Calculated properties

| Formula | Symmetry | Case | Functional | Remark | Result | lab value |
|---|---|---|---|---|---|---|
| ZrN | P6_3/mmc | - | DFT (LDA) | doubtful | ⟨v_F⟩ 4.755 10⁵ m/s | - |
| Sn8SSe4Te3 | Pm | on the lattice of Ge8SSe4Te3 | r²SCAN+rVV10 | - | ⟨d_NN⟩ 2.739 angstrom; average nearest-neighbor distance at the 3-coordinate Sn site 2.782 angstrom | - |
| rhombohedral GeTe | - | - | DFT (PBEsol) | - | Hill shear modulus 33.96 GPa; E_VRH 81.22 GPa; elastic constant C11 107.1 GPa; elastic constant C12 18.85 GPa; elastic constant C13 26.05 GPa | shear modulus 20 GPa (resonant ultrasound spectroscopy at room temperature), Young's modulus 50.9 GPa (resonant ultrasound spectroscopy at room temperature) |
| cubic Laves phase LuCo2 | - | - | DFT (PBE) | - | volume per atom 14.8 Å^3/atom | volume 15.06 Å³/atom (diffraction) |